Computed values

| formula | symmetry | system | method | remark | result | measured |
|---|---|---|---|---|---|---|
| Ba2Au | C2/m | - | r2SCAN+rVV10 | - | density of states at the Fermi level 0.76 per eV per atom | - |
| MgZrAu2 | P4/mmm | recoil-free γ-ray resonance absorption by gold-197 | DFT (r2SCAN) | - | ΔEQ(Au) -0.67 mm/s; electric field gradient Vzz at Au -6.31 ×10²¹ V/m²; asymmetry parameter of the electric field gradient at Au 0.00 | - |
| Y12Co6Te | Im-3 | - | DFT (r2SCAN) | - | magnetic ordering (Curie) temperature 164 K; magnon bandwidth 314 meV | - |
| Ti5TaPt2 | P-4m2 | - | DFT (r2SCAN) | - | electric field gradient Vzz at Pt 4.11 ×10²¹ V/m²; asymmetry parameter of the electric field gradient at Pt 0.88 | - |
| Cr3Pd2 | C2/m | - | DFT (r2SCAN) | - | density of states at the Fermi level 0.60 per eV per atom | - |
| La2CrNi3As4 | P-4m2 | - | r2SCAN with spin–orbit coupling | - | orbital magnetic moment of lanthanum with spins along c -0.005 μ_B; orbital magnetic moment of chromium with spins along c -0.016 μ_B; orbital magnetic moment of lanthanum with spins along the a axis -0.004 μ_B; orbital magnetic moment of chromium with spins along the a axis -0.013 μ_B | - |
| VPd9Al2 | P4/mmm | - | r2SCAN with spin–orbit coupling | - | anisotropy constant K -0.040 MJ/m³; magnetic anisotropy ΔE -0.043 meV per magnetic atom | - |
| Ba2LaPtO6 | Fm-3m | - | DFT (r2SCAN) | - | magnetic ordering (Curie) temperature 161 K; magnon stiffness 499 meV Å²; exchange stiffness constant 1.3 pJ/m | - |
| CrH2Br6 | C2/c | - | r2SCAN+U+rVV10 | - | electron effective mass in a direction tilted 5 degrees from the a axis 11 m0 | - |
| LaAuSi | P-6m2 | - | DFT (r2SCAN) | - | magnitude of CQ(Au) 566 MHz; highest Au NQR frequency 283 MHz | - |
| Sc4AuZn3 | P4/mmm | - | DFT (r2SCAN) | - | electric field gradient Vzz at Au -10.3 ×10²¹ V/m²; asymmetry parameter of the electric field gradient at Au 0.00; magnitude of CQ(Au) 136 MHz; highest Au NQR frequency 68.1 MHz | - |
| BaIrPdGe2 | I-4m2 | 193Ir Mössbauer spectrum | DFT (r2SCAN) | - | ΔEQ(Ir) 0.01 mm/s | - |
| MgAg14Au | Amm2 | recoil-free γ-ray resonance absorption by gold-197 | DFT (r2SCAN) | - | ΔEQ(Au) 0.78 mm/s; electric field gradient Vzz at Au 7.35 ×10²¹ V/m²; asymmetry parameter of the electric field gradient at Au 0.05 | - |
| CrNi9Zn2 | P4/mmm | - | r2SCAN with spin–orbit coupling | - | orbital magnetic moment of chromium with spins along c 0.010 μ_B; orbital magnetic moment of chromium with spins along the a axis 0.002 μ_B | - |
| CaAu2In5 | Immm | recoil-free γ-ray resonance absorption by gold-197 | DFT (r2SCAN) | - | ΔEQ(Au) -1.09 mm/s; electric field gradient Vzz at Au -9.83 ×10²¹ V/m²; asymmetry parameter of the electric field gradient at Au 0.52 | - |
| CaPtCuGa2 | I-4m2 | - | DFT (r2SCAN) | - | electric field gradient Vzz at Pt -3.63 ×10²¹ V/m²; asymmetry parameter of the electric field gradient at Pt 0.00 | - |
| TiFeAl | Pnma | - | DFT (r2SCAN) | - | mean spins by Hirshfeld partitioning (Fe) 1.94 μB | - |
| Sr2MgP2 | Cmc21 | - | HSE06 with spin–orbit coupling | - | undoped thermopower S at 900 K with relaxation time inversely proportional to the DOS -1013 μV K⁻¹ | - |
| Ca3MnNi8 | R3m | - | r2SCAN with spin–orbit coupling | - | orbital magnetic moment of manganese with spins along c 0.011 μ_B; orbital magnetic moment of manganese with spins along the a axis 0.012 μ_B | - |
| SrMn2AsN2 | P-1 | - | DFT (r2SCAN) | - | magnitude of CQ(As) 50.6 MHz; highest As NQR frequency 26.8 MHz | - |
| Zr2Fe3Ru | P63/mmc | - | r2SCAN with spin–orbit coupling | - | orbital magnetic moment of zirconium with spins along c -0.023 μ_B; orbital magnetic moment of iron with spins along c 0.050 μ_B; orbital magnetic moment of ruthenium with spins along c 0.042 μ_B; orbital magnetic moment of zirconium with spins along the a axis -0.018 μ_B; orbital magnetic moment of iron with spins along the a axis 0.059 μ_B; orbital magnetic moment of ruthenium with spins along the a axis 0.012 μ_B | - |
| PdAgAuSn2 | P4/nmm | recoil-free γ-ray resonance absorption by gold-197 | DFT (r2SCAN) | - | ΔEQ(Au) -1.59 mm/s; electric field gradient Vzz at Au -15.0 ×10²¹ V/m²; asymmetry parameter of the electric field gradient at Au 0.00 | - |
| C5H6AuCl2N11 | P-1 | - | r2SCAN+rVV10 | - | electric field gradient Vzz at Au 25.2 ×10²¹ V/m²; asymmetry parameter of the electric field gradient at Au 0.99; magnitude of CQ(Au) 333 MHz; highest Au NQR frequency 192 MHz | - |
| Mg4Ir2B3 | C2/m | - | DFT (r2SCAN) | - | electric field gradient Vzz at Ir 33.4 ×10²¹ V/m²; asymmetry parameter of the electric field gradient at Ir 0.20; magnitude of CQ(Ir) 659 MHz; highest Ir NQR frequency 332 MHz | - |
| Fe6CoIr | P4/mmm | - | DFT (r2SCAN) | - | electric field gradient Vzz at Ir -0.84 ×10²¹ V/m²; asymmetry parameter of the electric field gradient at Ir 0.00; magnitude of CQ(Ir) 16.7 MHz; highest Ir NQR frequency 8.33 MHz | - |
| R-3m Y2C(0001) on Pm-3m SrMg(100) | - | - | r2SCAN+rVV10 | - | work of separation W_sep 1.54 J/m²; minimum interfacial distance 3.18 Å | - |
| Sc5TiAu6 | Immm | - | DFT (r2SCAN) | - | paramagnetic Curie–Weiss temperature 46 K | - |
| Ba2Y2O5 | C2/m | Ba on the Y site (Ba_Y), at the allowed chemical potentials that minimize its formation energy | r2SCAN with HSE06 band edges | further charges may be stable | formation energy at the VBM for charge state 0 0.88 eV; formation energy at the VBM for charge state -1 2.19 eV | - |
| chromium heminitride (Cr2N) | I41/amd | - | DFT (r2SCAN) | - | paramagnetic Curie–Weiss temperature -1190 K | - |
| Pd2AuSn4 | R-3m | 197Au Mössbauer spectrum | DFT (r2SCAN) | - | ΔEQ(Au) -2.07 mm/s; electric field gradient Vzz at Au -19.5 ×10²¹ V/m²; asymmetry parameter of the electric field gradient at Au 0.00 | - |
| bismuth manganese trioxide (BiMnO3) | C2/c | - | HSEsol | - | cell parameter a 9.475 Å; length of lattice vector b 5.579 Å; cell parameter along the c axis 9.792 Å; ∠(a, c) 111.18 deg | a = 9.541, b = 5.613, c = 9.863 Å (polycrystal, 300 K, neutron powder diffraction, on the paper's own axes) |
| ZrNb2Mn9 | R-3m | - | r2SCAN with spin–orbit coupling | - | Nb orbital moment for magnetization along [0.50 1 0.05] -0.005 μ_B; Nb orbital moment for magnetization along [0.50 1 −0.69] -0.006 μ_B | - |